First-principles data

1. GaPt<sub>2</sub> (P-62m): WC density of states within about 0.2 eV of the Fermi energy 0.481 states/eV per atom
2. Fe<sub>7</sub>Mn (Cmmm), (010) plane strained biaxially by +0.5%: SevenNet-l3i5 (machine-learned potential) cell volume per atom 11.4 Å³/atom
3. MgZnGe2O4 (Pm), Pm order with 42% unlike pairs: mBJ calculated VBM–CBM gap 3.08 eV
4. SnPbSc<sub>2</sub>O<sub>6</sub> (R-3): SevenNet-l3i5 (machine-learned potential) C<sub>44</sub> 46.30 GPa, ν<sub>VRH</sub> 0.295, speed of sound (longitudinal, polycrystalline) 5.651 km/s, v<sub>t</sub> (polycrystal) 3.046 km/s, θ<sub>D</sub>^el 414.4 K
5. MoW<sub>2</sub>O<sub>9</sub> (Cmmm), (010) plane strained biaxially by -3%: PET-OMat-S (machine-learned potential) E(ε) − E(0) 41.56 meV/atom, mean biaxial stress (tension positive) -15.15 GPa
6. MoW (Cmmm), (010) plane strained biaxially by -2%: DFT-PBE (remark: without LO-TO splitting) maximum zone-center phonon frequency (no LO-TO splitting) 256 cm^-1
7. AuI (P42/ncm): PBE+D3 directionally averaged hole effective mass (harmonic mean) 0.530 m0
8. Zn<sub>6</sub>Te<sub>5</sub>Se (P31m): Stillinger-Weber (force field) G<sub>Hill</sub> 23.54 GPa, VRH Young's modulus 62.42 GPa, C<sub>11</sub> 94.71 GPa, C<sub>12</sub> 46.19 GPa, C<sub>13</sub> 40.44 GPa, C<sub>33</sub> 94.12 GPa
9. AlEu<sub>2</sub>NaP<sub>3</sub> (C2/m): PBE+U largest local magnetic moment (spin contribution) 6.730 μ_B
10. tetragonal WO<sub>3</sub> (P4/nmm), (100) plane strained biaxially by -1.5%: DFT-PBEsol calculated direct gap E<sub>g</sub>,dir 0.537 eV [experiment: unstrained WO3 (P21/c): smallest direct gap = 3.5 eV (direct optical gap, photoelectrochemical)]
11. Pb<sub>2</sub>TeS (R-3m): DFT-PBE cell volume per atom 30.8 Å³/atom
12. SiO<sub>2</sub> (Pna2<sub>1</sub>), -1.5% [001] uniaxial strain: PW91 (remark: doubtful) directionally averaged hole effective mass (harmonic mean) 2.198 m0
13. SnO<sub>2</sub> (P6<sub>2</sub>22): DFT (LDA) E<sub>f</sub> -1.48 eV per atom [experiment: SnO2 (tetragonal, P42/mnm): formation enthalpy = -580.7 kJ/mol (298 K)]
14. Au<sub>7</sub>Fe (Im-3m): DFT-PBE cell volume per atom 17.4 Å³/atom
15. SnSiGe<sub>2</sub> (Cm), (001) plane strained biaxially by +2%: DFT-r2SCAN a-axis length 13.90 Å, unit-cell parameter b 4.197 Å, lattice parameter c 7.083 Å, calculated density 4.776 g cm⁻³, average nearest-neighbor distance ⟨d<sub>NN</sub>⟩ 2.479 Å, minimum distance from Si to its nearest neighbors 2.400 Å
16. CdAuSb (F-43m): DFT-PBEsol minimum optical phonon frequency ω<sub>min</sub> at the Γ point (imaginary modes negative) 101.0 cm^-1
17. Li<sub>3</sub>SeS<sub>2</sub> (P4/mmm): MACE-MPA-0 (machine-learned potential) (remark: without LO-TO splitting) maximum zone-center phonon frequency (no LO-TO splitting) 260 cm^-1
18. SnTiS<sub>4</sub> (Imma), biaxially strained by -4.5% in the (001) plane, cell otherwise fixed: DFT-PBEsol E(ε) − E(0) 30.55 meV/atom, mean biaxial stress (tension positive) -5.634 GPa
19. CuAgSc<sub>2</sub>Cl<sub>8</sub> (P-4): DFT-PBE electron effective mass m* 1.24 m0
20. In<sub>4</sub>Se<sub>3</sub>S (P3m1), +1% [1-100] uniaxial strain: MACE-MPA-0+D3(BJ) (machine-learned potential) cell volume per atom 29.6 Å³/atom
21. γ-GaSe (R3m), +2% biaxial strain in the (0001) plane: optB88-vdW E(ε) − E(0) 6.410 meV/atom, mean biaxial stress (tension positive) 1.850 GPa
22. Mo<sub>3</sub>NbS<sub>8</sub> (Pmm2), (010) plane strained biaxially by +1.2%: r2SCAN+D3(BJ) cell volume per atom 18.5 Å³/atom
23. TaScBO (P-6m2): DFT-PBEsol cell volume per atom 11.9 Å³/atom
24. SnSi7 (Pm), -0.5% biaxial strain in the (001) plane: DFT-PBE E(ε) − E(0) 0.492 meV/atom, mean biaxial stress (tension positive) -0.720 GPa
25. Al<sub>8</sub>Co<sub>4</sub>Hf (I4/mmm): MACE-MPA-0 (machine-learned potential) E<sub>f</sub> -0.49 eV per atom
26. MoWTe<sub>4</sub> (P-6m2), (0001) plane strained biaxially by +1%: optB88-vdW cell volume per atom 27.6 Å³/atom
27. SnK<sub>2</sub>Cl<sub>6</sub> (Fm-3m), +1.2% [110] uniaxial strain: DFT (LDA) cell volume per atom 24.9 Å³/atom [experiment: unstrained SnK2Cl6 (Fm-3m): volume = 27.45 Å³/atom (diffraction)]
28. K2Se3 (Cmc21): DFT-PBE calculated direct gap E<sub>g</sub>,dir 0.875 eV
29. Ti<sub>4</sub>CN<sub>3</sub> (Pmmm): DFT-PBEsol minimum optical phonon frequency ω<sub>min</sub> at the Γ point (imaginary modes negative) 150.2 cm^-1
30. monoclinic RuPtNi6Si8 (Pm): DFT (LDA) (remark: doubtful: it includes the strain energy of another functional's geometry) E<sub>f</sub> -0.61 eV per atom
31. Co<sub>2</sub>Al<sub>2</sub>WTi (Imm2): EAM (force field) (remark: doubtful: it relaxed to a cell whose proportions differ from the given one's by over 8%) cell volume per atom 14.7 Å³/atom
32. VTiO<sub>4</sub> (Cmmm): DFT (LDA) density of states within about 0.2 eV of the Fermi energy 0.473 states/eV per atom, spin polarisation of the electronic states near the Fermi level 95.09 %, largest local magnetic moment (spin contribution) 0.997 μ_B